Computed values

- YNi2B2C (space group I4/mmm), (100) biaxial strain, ε = +2.4%: HSE06 theoretical band gap 0.0 eV; vs experiment: unstrained YNi2B2C (I4/mmm): band gap 0 eV (a metal, no gap)
- Ti2CuAl3 (space group Cmmm), on the lattice of Ti2PtAl3: r²SCAN electron-phonon coupling strength λ 0.198, conduction-electron mean free path at 300 K 9.904 nm
- WTa2Al (space group P42/mmc): LDA electronic density of states near the Fermi level (within about 0.2 eV) 1.177 states/eV per atom
- TiVSi (space group P4/nmm), uniaxial [100] strain of +1%: MACE-MPA-0 (machine-learned potential) (remark: without LO-TO splitting) maximum zone-center phonon frequency (no LO-TO splitting) 374 cm-1
- In7P6Sb (space group R3m), sheared by +3% between the [1-100] and [11-20] axes: HSE06 energy relative to the unstrained structure 2.847 meV/atom, shear stress σs 1.133 GPa
- BeInAlSe3S (space group P1): r²SCAN average nearest-neighbor distance around S (CN = 3) 2.296 angstrom
- CaTlInBrCl3 (space group Cm): r²SCAN ρ 3.978 g/cm^3, mean nearest-neighbor separation 2.836 angstrom, unit cell dimension a 13.75 angstrom, lattice parameter b 4.151 angstrom, unit-cell parameter c 8.837 angstrom, cell angle beta (conventional cell) 115.5 °
- ordered InSb0.25As0.75 (space group Pm-3m): r²SCAN E_form -0.1 eV per atom
- SrCaGe (space group F-43m): OFR2 electron band mass 0.49 m_0
- YCoAl5 (space group P4/mmm), uniaxial [100] strain of +1%: HSE06 theoretical band gap 0.0 eV
- BaLaZn2Sn2 (space group P-3m1), lattice fixed to that of BaSrZn2Sn2: r²SCAN (remark: doubtful) basal-plane ρe-ph at 300 K 84.12 μΩ·cm, c-axis resistivity due to electron-phonon scattering at 300 K 4253 μΩ·cm, electron-phonon coupling strength λ 0.512, conduction-electron mean free path at 300 K 3.415 nm
- HfSi2C3 (space group Pmm2): LAK (remark: doubtful: it includes the strain energy of another functional's geometry) E_form -0.1 eV per atom